Task: estimate the DD-RSH-CAM result for Mg8SbP3N12 (Cm).
Answer: calculated DD-RSH-CAM band gap 4.83 eV

Q: What does DD-RSH-CAM give for K₄Ba₈SbAs₃O₄ (Pm)?
A: The calculated DD-RSH-CAM band gap is 1.38 eV.

Task: estimate the DD-RSH-CAM result for FeZr₄Ru₃Te₄ (P4̄3m).
Answer: calculated DD-RSH-CAM band gap 1.45 eV

Task: estimate the DD-RSH-CAM result for titanite-type CaSi₂O₅.
Answer: calculated DD-RSH-CAM band gap 9.04 eV

Q: What does DD-RSH-CAM give for W3O8(SO4) (P21/c)?
A: The calculated DD-RSH-CAM band gap is 3.51 eV.

Q: What does DD-RSH-CAM give for InGaTe₂ (Pnma)?
A: The calculated DD-RSH-CAM band gap is 1.29 eV.

Task: estimate the DD-RSH-CAM result for BaBON (P21/c).
Answer: calculated DD-RSH-CAM band gap 5.24 eV

Task: estimate the DD-RSH-CAM result for TlIn2Ga2O6(AsO4) (R-3).
Answer: calculated DD-RSH-CAM band gap 3.62 eV

Task: estimate the DD-RSH-CAM result for GeSi17C18 (Pm).
Answer: calculated DD-RSH-CAM band gap 3.25 eV

Task: estimate the DD-RSH-CAM result for CsBSe2 (R-3c).
Answer: calculated DD-RSH-CAM band gap 4.75 eV

Task: estimate the DD-RSH-CAM result for chalcopyrite silver gallium sulfide.
Answer: calculated DD-RSH-CAM band gap 2.89 eV
In experiments on it, the band gap is 2.7 eV (77 K, photoluminescence excitation).

Q: What does DD-RSH-CAM give for Cs₂LiCuTe₂ (Pccm)?
A: The calculated DD-RSH-CAM band gap is 2.62 eV.

Task: estimate the DD-RSH-CAM result for RbMo₂O₄F₅ (Imm2).
Answer: calculated DD-RSH-CAM band gap 7.05 eV

Task: estimate the DD-RSH-CAM result for SbSi3N3 (P63mc).
Answer: calculated DD-RSH-CAM band gap 2.72 eV

Task: estimate the DD-RSH-CAM result for RaBa(O2)2 (P21/m).
Answer: calculated DD-RSH-CAM band gap 6.88 eV

Q: What does DD-RSH-CAM give for In₂SiB₆O₁₂ (R3̄)?
A: The calculated DD-RSH-CAM band gap is 5.65 eV.

Q: What does DD-RSH-CAM give for CsZn₂AlTe₄ (C222₁)?
A: The calculated DD-RSH-CAM band gap is 2.49 eV.

Q: What does DD-RSH-CAM give for LaAc₃O₆ (P3̄m1)?
A: The calculated DD-RSH-CAM band gap is 6.21 eV.